First-principles data

Q: What does LDA give for monoclinic Y2Co2CIn2 [C2/m] (at 10 GPa)?
A: The computed band gap is 0.00 eV.

Task: estimate the MACE-MPA-0 (machine-learned potential) result for tetragonal ordered FeSn0.5Si0.5 [P4/mmm].
Answer: lowest optical phonon at the zone centre (negative if imaginary) 121.0 cm⁻¹

Q: What does r2SCAN+D3(BJ) give for trigonal ZrP2O6H2 [P-3m1] (-0.8% (0001) biaxial strain)?
A: The volume is 12.3 Å³ per atom.
Experiment gives unstrained ZrP2O6H2 (P-3m1) a volume of 12.89 Å³/atom (diffraction).

Task: estimate the r2SCAN+rVV10 result for trigonal Ga5B3N7Sb [P3m1].
Answer: density 5.715 g/cm³, mean distance to the nearest neighbour 1.780 Å, lattice constant a 2.948 Å, lattice constant c 23.20 Å and mean distance from the Sb site to its first shell of neighbours 2.657 Å

Q: What does r²SCAN give for orthorhombic FeMn5 [Amm2]?
A: The energy of formation is 0.53 eV per atom.

Task: estimate the r²SCAN result for Ca2CuInO3S [P4/nmm].
Answer: onset of strong absorption (10 per μm) 3.159 eV, reflectance at 589 nm 17.08 %, refractive index at 589 nm 2.402, extinction coefficient at 589 nm 0.113, refractive index at 193 nm 2.527 and extinction coefficient at 193 nm 1.250

Q: What does r²SCAN give for tetragonal PdMoTiHf [P4mm] (+3.6% (001) biaxial strain)?
A: The volume is 17.6 Å³ per atom.

Task: estimate the HSE06 result for BaSbAsO6 [P312].
Answer: computed band gap 4.95 eV

Task: estimate the HSE06 result for orthorhombic Nb2Ti [Cmcm].
Answer: volume 17.5 Å³ per atom

Q: What does MS1 give for tetragonal Al2CoIr [P4/mmm] (ε_biax = +3% in the (001) plane, all other strains zero)?
A: The net moment is 0.11 μB per atom.

Task: estimate the optB86b-vdW result for orthorhombic Zr3SiP [Cmcm] (remark: doubtful: it includes the strain energy of another functional's geometry).
Answer: energy of formation -0.97 eV per atom

Task: estimate the r²SCAN result for triclinic CuWO4 [P-1].
Answer: volume 11.1 Å³ per atom
As measured, it has a volume of 11.10 Å³/atom (diffraction).